DFT results

Within TPSSh, the Hg_Zn defect (next to 2 Se and 2 Te) in ordered ZnS0.25Se0.5Te0.25 (Amm2) (1 in 16) is found to have a calculated largest Eg near the Fermi energy of 1.184 eV and a calculated energy gap between occupied and unoccupied states of 1.184 eV.
Within r2SCAN, the neutral V_Hg defect (site 1 of 2) in Hg2Cd4Se5Te (P3m1) (48-atom cell) is found to have a calculated largest Eg near the Fermi energy of 0.485 eV and a calculated energy gap between occupied and unoccupied states of 0.000 eV.
Within PBEsol, Hf substituting for Ga in InGaZnO4 (R3m) (1 in 4) is found to have a calculated largest Eg near the Fermi energy of 1.220 eV and a calculated energy gap between occupied and unoccupied states of 0.000 eV. Measurements on undoped InGaZnO4 (R-3m) find a band gap of 3.27 eV (powder, optical gap).
ordered In0.75Al0.25As (Pm) was studied in HSE06, where its calculated largest Eg near the Fermi energy equals 0.874 eV and its calculated energy gap between occupied and unoccupied states equals 0.874 eV.
Within HSE06, AlB2P3 (Pmm2) is found to have a calculated largest Eg near the Fermi energy of 1.193 eV and a calculated energy gap between occupied and unoccupied states of 1.193 eV.
The Hf_Al defect in silver aluminum oxide AgAlO2 (Pna2_1) (1 in 8) was studied in HSE06, where its calculated largest Eg near the Fermi energy equals 2.062 eV and its calculated energy gap between occupied and unoccupied states equals 0.000 eV. Measurements on undoped AgAlO2 (orthorhombic β, Pna21) find a band gap of 2.95 eV.
The Bi_Zn defect in silver zinc iodide Ag2ZnI4 (Pmn2_1) (1 in 4) was studied in MS-PBEl (remark: doubtful), where its calculated largest Eg near the Fermi energy equals 0.943 eV.
The neutral V_Ce defect in barium cerium platinum oxide Ba2CePtO6 (Fm-3m) (40-atom cell) was studied in PBEsol (remark: doubtful: the moment doesn't fit the electron count, so bands are partly filled on this k-mesh), where its calculated largest Eg near the Fermi energy equals 1.145 eV and its calculated energy gap between occupied and unoccupied states equals 0.000 eV.
Within GW (G0W0@r2SCAN), SrB2MnO6 (R-3) is found to have a calculated largest Eg near the Fermi energy of 4.088 eV and a calculated energy gap between occupied and unoccupied states of 4.088 eV.
Within HSE06, the scandium indium aluminum nitride Sc2In3AlN6 (Cm) is found to have a calculated largest Eg near the Fermi energy of 2.407 eV and a calculated energy gap between occupied and unoccupied states of 2.407 eV.
rock-salt MgSe was studied in LC-ωPBE, where its calculated largest Eg near the Fermi energy equals 7.706 eV and its calculated energy gap between occupied and unoccupied states equals 7.706 eV. Experimentally, MgSe (zinc blende, F-43m) has a band gap of 4.05 eV (300 K).
Within DD-r2SCANH+SOC, the neutral V_Sn defect in calcium tin sulfide Ca2SnS4 (Ama2) (28-atom cell) is found to have a calculated largest Eg near the Fermi energy of 2.804 eV and a calculated energy gap between occupied and unoccupied states of 2.804 eV. As measured, undoped Ca2SnS4 (orthorhombic) has a band gap of 2.32 eV.
A neutral Bi vacancy (8-fold site) in HfZr2Ni4Bi4 (Fmm2) (33-atom cell) was studied in HSE06 (remark: doubtful), where its calculated largest Eg near the Fermi energy equals 0.204 eV.
AcScO3 (Imma) was studied in r2SCAN+rVV10, where its calculated largest Eg near the Fermi energy equals 4.611 eV and its calculated energy gap between occupied and unoccupied states equals 4.611 eV.
Sn substituting for Si in CuSiO3 (Pmma) (1 in 6) was studied in r2SCAN (remark: not the ground state), where its calculated largest Eg near the Fermi energy equals 1.171 eV and its calculated energy gap between occupied and unoccupied states equals 1.171 eV. When undoped CuSiO3 (dehydrated dioptase, R-3) is measured, the band gap is 3.52 eV (powder, 300 K, UV-VIS reflectance).
Cl substituting for Se in AgAlSnSe4 (I-4) (1 in 20) was studied in DD-RSH-CAM, where its calculated largest Eg near the Fermi energy equals 1.147 eV, its calculated energy gap between occupied and unoccupied states equals 1.147 eV, its total spin moment ms of the cell equals 1 μ_B and its largest single-site spin moment (m_max) equals 0.215 μ_B. As measured, undoped AgAlSnSe4 (tetragonal) has a band gap of 1.85 eV.
The Mg_In defect in calcium indium gallium fluoride CaInGaF6 (P312) (25% Mg) was studied in r2SCAN, where its calculated largest Eg near the Fermi energy equals 2.204 eV and its calculated energy gap between occupied and unoccupied states equals 0.608 eV.
SrB2F8 (C2/m) was studied in MS0, where its calculated largest Eg near the Fermi energy equals 9.282 eV and its calculated energy gap between occupied and unoccupied states equals 9.282 eV.
Cr substituting for Ta in Ba2LaTaO6 (R-3) (1 in 4) was studied in HSE06 (remark: doubtful), where its calculated largest Eg near the Fermi energy equals 1.991 eV.
Within r2SCAN, the magnesium cadmium mercury sulfide Mg2Cd3HgS6 (Cm) is found to have a calculated largest Eg near the Fermi energy of 1.712 eV and a calculated energy gap between occupied and unoccupied states of 1.712 eV.
Ru substituting for Rh in RhFeNi2O6 (R3) (1 in 4) was studied in HSE06 (remark: doubtful), where its calculated largest Eg near the Fermi energy equals 0.607 eV, its calculated energy gap between occupied and unoccupied states equals 0.294 eV, its total spin moment ms of the cell equals 23 μ_B and its largest single-site spin moment (m_max) equals 4.138 μ_B.
The S_O defect (site 1 of 2) in potassium zinc oxide K2Zn3O4 (C2/c) (1 in 16) was studied in HSE06, where its calculated largest Eg near the Fermi energy equals 3.104 eV and its calculated energy gap between occupied and unoccupied states equals 3.104 eV.
Within HSE06, the Ge_In defect (site 2 of 2) in Al3In2BAs6 (Cm) (1 in 6) is found to have a calculated largest Eg near the Fermi energy of 0.959 eV and a calculated energy gap between occupied and unoccupied states of 0.000 eV.
Ag2Cu2TiS4 (I-42m) was studied in HSE06, where its calculated largest Eg near the Fermi energy equals 2.492 eV and its calculated energy gap between occupied and unoccupied states equals 2.492 eV.